Computed values

D019 WIr3 (P6_3/mmc) by DFT-PBE -> V/N 14.7 Å³ per atom [expt.: volume = 14.35 Å³/atom (diffraction)]
magnesium thioaluminate (MgAl2S4) (R3m) by r2SCAN+rVV10 -> V/N 20.0 Å³ per atom [expt.: MgAl2S4 (Pnma): volume = 19.10 Å³/atom (diffraction)]
Na6OTe2 (P-3m1) by DFT-r2SCAN -> V/N 23.2 Å³ per atom
Ti6Ni7Al8Si8 (Fm-3m) by DFT-r2SCAN -> V/N 13.2 Å³ per atom
HfNi3B2 (P6/mmm) by DFT-r2SCAN -> V/N 10.3 Å³ per atom
Li2Mn2GaTe5 (P1) by DFT-r2SCAN -> V/N 30.5 Å³ per atom
europium orthoniobate (EuNbO4) (P2/c) by DFT-r2SCAN -> V/N 12.7 Å³ per atom
Cu2TiBr6 (C2/m) by DFT-r2SCAN -> V/N 28.4 Å³ per atom
KNbSe2 (P6_3/mmc) by DFT-PBE -> V/N 23.3 Å³ per atom [expt.: volume = 22.34 Å³/atom (diffraction)]
BaCa2 (I4/mmm) by DFT-r2SCAN -> V/N 50.8 Å³ per atom
CsNa3Th2F12 (P3) by DFT-r2SCAN -> V/N 16.5 Å³ per atom
L21 Fe2CoGa (Fm-3m) by DFT-r2SCAN -> V/N 12.1 Å³ per atom [expt.: volume = 11.99 Å³/atom (diffraction)]